r2SCAN predicts that tetragonal zirconium palladium hydride Zr$_{2}$PdH$_{2}$ (space group I4/mmm, tetragonal) has a lowest q = 0 optical phonon frequency ν$_{opt}$ (minus sign if imaginary) of 125.8 cm^-1.
r2SCAN predicts that rhombohedral CuOSSc (space group R$\bar{3}$m, rhombohedral) has a m$_{h}$* (harmonic average over directions) of 0.862 m0.
HSE06 predicts that monoclinic ZrPd$_{4}$Pt$_{4}$ intermetallic (space group Cm, monoclinic) has a formation enthalpy of -0.59 eV atom⁻¹.
GLLB-SC gives orthorhombic Ba$_{5}$SSe$_{4}$ (space group Immm, orthorhombic) a calculated band gap of 4.12 eV.
SevenNet-l3i5 (machine-learned potential) gives monoclinic CuAu$_{2}$ intermetallic (space group C2/m, monoclinic) (lattice fixed to that of PdAu$_{2}$) (remark: without LO-TO splitting) a highest phonon wavenumber at q = 0 (without LO–TO splitting) of 136 cm^-1.
PBEsol predicts that tetragonal CN$_{2}$Ti$_{4}$ (space group I4/mmm, tetragonal) has a bulk resistivity at room temperature of 33.3 μΩ-cm.
r2SCAN gives Hf3C2P (space group P-3m1) a calculated band gap of 0.00 eV.
MACE-MPA-0 (machine-learned potential) gives triclinic Ba$_{2}$HfO$_{10}$Si$_{2}$Zr (space group P$\bar{1}$, triclinic) a maximum zone-centre vibrational frequency of the computational cell of 895.0 cm^-1.
rev-vdW-DF2 gives monoclinic In$_{2}$SSe (space group Cm, monoclinic) (uniaxial ε_[010] = +2%, ε$_{⊥}$ = 0) (remark: doubtful: two programs disagree under rev-vdW-DF2) a calculated band gap of 0.94 eV.
HSE06 gives orthorhombic Ti$_{2}$Zn$_{2}$Sn intermetallic (space group Cmmm, orthorhombic) a DOS within ~0.2 eV of E$_{F}$ of 0.516 states/eV per atom, an arithmetic mean of the Voigt and Reuss shear moduli of 63.94 GPa, a Hill-averaged Young's modulus of 161.6 GPa, a ν$_{H}$ of 0.264, a polycrystalline longitudinal sound velocity of 5.373 km s⁻¹ and a v$_{t}$ (polycrystal) of 3.043 km s⁻¹.
TM predicts that tetragonal MgCd intermetallic (space group P4/mmm, tetragonal) (lattice fixed to that of PdCd) has a DOS within ~0.2 eV of E$_{F}$ of 0.281 states/eV per atom.
PBEsol gives YIr (space group P63/mmc) (remark: doubtful: two programs disagree under PBEsol) a directionally averaged bare plasma frequency of 4.997 eV.
PBEsol predicts that trigonal barium tin telluride Ba$_{2}$SnTe$_{3}$ (space group P$\bar{3}$m1, trigonal) has a V/N of 38.3 Å³/atom.
r²SCAN-L predicts that tetragonal CaGa$_{3}$Al intermetallic (space group I4mm, tetragonal) has a DOS within ~0.2 eV of E$_{F}$ of 0.183 states/eV per atom.
PET-OMat-S (machine-learned potential) gives tetragonal BaSr$_{3}$Pd intermetallic (space group I4mm, tetragonal) a V/N of 48.4 Å³/atom.
AM05 gives orthorhombic CaNiCu intermetallic (space group Imma, orthorhombic) (remark: doubtful: it includes the strain energy of another functional's geometry) a formation enthalpy of -0.11 eV atom⁻¹.
PBEsol predicts that LaY3Sb2Se2 (space group Pm) (-1% biaxial strain in the (100) plane) (remark: without LO-TO splitting) has a highest phonon wavenumber at q = 0 (without LO–TO splitting) of 196 cm^-1.
rVV10 gives monoclinic Cl$_{2}$F$_{2}$Mo (space group P2/c, monoclinic) (at 4.5 GPa) a magnetic moment of 0.40 μB/atom.
GW (G0W0 from r²SCAN) predicts that Cs2LiYBr6 (space group Fm-3m) has a calculated band gap of 6.85 eV. Experimentally, it has a band gap of 5.7 eV.
PBEsol predicts that Li5H4F (space group C2/m) has a formation enthalpy of -0.94 eV atom⁻¹.
PBEsol+U predicts that Sc3ZnC (space group P63/m) has a V/N of 18.0 Å³/atom.
SevenNet-0 (machine-learned potential) gives trigonal CaO$_{6}$PbSe (space group P312, trigonal) a lowest q = 0 optical phonon frequency ν$_{opt}$ (minus sign if imaginary) of 77.10 cm^-1.
MACE-MPA-0 (machine-learned potential) predicts that tetragonal hafnium iridium silicide HfIr$_{2}$Si$_{2}$ (space group I4/mmm, tetragonal) has a C44 of 58.75 GPa, a ν$_{H}$ of 0.352, a polycrystalline longitudinal sound velocity of 5.196 km s⁻¹, a v$_{t}$ (polycrystal) of 2.485 km s⁻¹ and an elastic Debye temperature θ$_{D}$ of 333.8 K.
MS-B86bl gives tetragonal copper gallium aluminum telluride Cu$_{2}$GaAlTe$_{4}$ (space group I$\bar{4}$, tetragonal) a calculated direct band gap of 0.763 eV. In experiments on Cu2GaAlTe4 (alloy, I-42d), the band gap is 1.65 eV (film, optical absorption).
PBEsol+DMFT gives rhombohedral Ba$_{2}$CoGa intermetallic (space group R3m, rhombohedral) a calculated band gap of 0.00 eV.
PBEsol predicts that rhombohedral GeInTe$_{2}$ (space group R$\bar{3}$m, rhombohedral) has a V/N of 27.4 Å³/atom.
r2SCAN gives CaHgNi4 (space group F-43m) (remark: doubtful: the cells may be in different spin or electronic states, so their differences needn't come from the stated change; without LO-TO splitting) a highest phonon wavenumber at q = 0 (without LO–TO splitting) of 274 cm^-1.
MS-PBEl predicts that Hf3Ni2Cu (space group P4/mmm) has a formation enthalpy of -0.32 eV atom⁻¹.
GW (G0W0 from PBEsol) gives orthorhombic silicon diselenide (space group C222$_{1}$, orthorhombic) a calculated direct band gap of 3.068 eV.
r²SCAN+D3(BJ) predicts that triclinic AlPSe$_{3}$Te (space group P1, triclinic) has a m$_{h}$* (harmonic average over directions) of 0.680 m0.
HSE06 gives cubic YScZnIn intermetallic (space group F$\bar{4}$3m, cubic) (lattice fixed to that of YScAgIn) a calculated band gap of 0.00 eV.
r²SCAN+SOC gives L21 Co$_{2}$GaHf a magnetic moment of 0.26 μB/atom. As measured, Co2GaHf (Fm-3m) has a saturation moment per atom of 0.135 μB (L2_1).